DFT results

intermetallic Mn2GaAl (space group No. 47) (spins ferromagnetic) was studied in DFT-LDA, where its density of states within about 0.4 eV of the Fermi level equals 0.635 states/eV per atom, its spin polarisation near the Fermi level equals -34.28 % and its largest spin moment on one atom equals 2.282 μB.

When Mo1 S1 Se1 (P3m1) is measured, the highest zone-centre phonon is 442 cm⁻¹ (film, 1 layer, 10 K, Raman). Within PBE+D3(BJ), Mo1 S1 Se1 (space group No. 187) (at 2 GPa) (remark: without LO-TO splitting) is found to have a highest zone-center phonon frequency of 461 cm⁻¹.

Within PET-OMat-S (machine-learned potential), intermetallic Mn4FeNi5 (space group No. 123) is found to have a shear modulus (Hill average) of 48.09 GPa, a Young's modulus (Hill average) of 130.3 GPa, an elastic constant C11 of 201.6 GPa, an elastic constant C12 of 92.72 GPa, an elastic constant C13 of 155.8 GPa and an elastic constant C33 of 189.2 GPa.

Within PBE0@PBE, magnesium zinc telluride (MgZnTe2) (space group No. 160) is found to have a calculated band gap of 2.90 eV.

A sheet of indium gallium telluride (In3GaTe4) (-3% biaxial strain in its plane) was studied in GGA-PBE, where its calculated smallest direct gap equals 1.391 eV.

As2 Mo1 P2 W1 (space group No. 8) (-1% biaxial strain in the (100) plane) was studied in GGA-PBEsol, where its density of states within about 0.2 eV of the Fermi level equals 0.178 states/eV per atom, its energy relative to the unstrained cell equals 3.484 meV/atom and its mean in-plane stress, positive in tension equals -3.535 GPa.

copper gallium nitride (Cu3GaN) (space group No. 221) was studied in GGA-PBEsol, where its density equals 7.587 g/cm³, its mean distance to the nearest neighbour equals 2.120 Å, its lattice constant a equals 3.916 Å and its mean distance from the Cu site to its 2 nearest neighbours equals 1.958 Å.

Within r2SCAN meta-GGA, Cs2CuCrF6 (space group I4/mmm) is found to have a net magnetic moment of 0.00 μB per atom.

Within RPBE, Ga2 Ge2 Te5 (space group No. 164) (remark: doubtful) is found to have a density of states within about 0.2 eV of the Fermi level of 0.346 states/eV per atom.

intermetallic Fe3Pt2Co3 (space group No. 115) (-0.5% biaxial strain in the (001) plane) was studied in GGA-PBEsol, where its density of states within about 0.2 eV of the Fermi level equals 0.986 states/eV per atom, its spin polarisation near the Fermi level equals -56.60 % and its largest spin moment on one atom equals 2.703 μB.

yttrium scandium gallium nitride (Y2ScGaN4) (space group No. 166) was studied in vdW-DF-cx (remark: doubtful: it includes the strain energy of another functional's geometry), where its formation energy equals -1.50 eV per atom.

A sheet of molybdenum rhenium sulfide (MoReS4) (-0.8% biaxial strain in its plane) was studied in r2SCAN meta-GGA, where its work function equals 4.64 eV.

Within PBE+U, sodium vanadium manganese oxide (NaV4Mn3O12) (space group No. 2) is found to have a volume of 10.5 Å³ per atom.

Within LAK, hafnium titanium vanadium nitride (HfTiVN3) (space group No. 12) is found to have a net magnetic moment of 0.27 μB per atom.

Hg2AsBr (space group R3m) was studied in SevenNet-0 (machine-learned potential), where its shear modulus (Hill average) equals 4.97 GPa, its Young's modulus (Hill average) equals 13.96 GPa, its elastic constant C11 equals 47.25 GPa, its elastic constant C12 equals 34.01 GPa, its elastic constant C13 equals 10.55 GPa and its elastic constant C33 equals 29.65 GPa.

rutile-type TaO2 was studied in DFT-LDA, where its density of states within about 0.2 eV of the Fermi level equals 0.399 states/eV per atom.